DFT results

RaSrAm2O6 (space group #11); DFT (r2SCAN); volume 16.5 Å³/atom
Ti8GaGe2 (space group #12); DFT (r2SCAN); volume 16.5 Å³/atom
SrCa2Au4 (space group #71); DFT (r2SCAN); volume 25.5 Å³/atom
RaGd2PtO5 (space group #127); DFT (r2SCAN); volume 14.7 Å³/atom
Hf6In2N (space group #164); DFT (r2SCAN); volume 19.5 Å³/atom
Sr2Au3 (space group #166); DFT (r2SCAN); volume 28.3 Å³/atom
ThFe2Al10 (space group #63); DFT (r2SCAN); volume 15.7 Å³/atom
Ca3Cu7Si4 (space group #12); DFT (r2SCAN); volume 16.4 Å³/atom
Ca2Ru2Ga (space group #71); DFT (r2SCAN); volume 20.7 Å³/atom
La3RuPd2 (space group #65); DFT (r2SCAN); volume 23.9 Å³/atom
Co2Al2Ge (space group #164); DFT (r2SCAN); volume 13.2 Å³/atom
Ag2S2O7 (space group C2/m); DFT (r2SCAN); volume 13.9 Å³/atom
Nb9Te8 (space group #1); DFT (r2SCAN); volume 24.3 Å³/atom
CsBr2F11 (space group I4/mcm); DFT (r2SCAN); volume 21.5 Å³/atom
C21H21ClSn (space group R3); r2SCAN+rVV10; volume 10.5 Å³/atom; vs expt.: volume = 11.15 Å³/atom (298 K, diffraction)
cubic N2O4 (space group Im-3); r2SCAN+rVV10; volume 12.2 Å³/atom; vs expt.: volume = 12.94 Å³/atom (100 K, diffraction)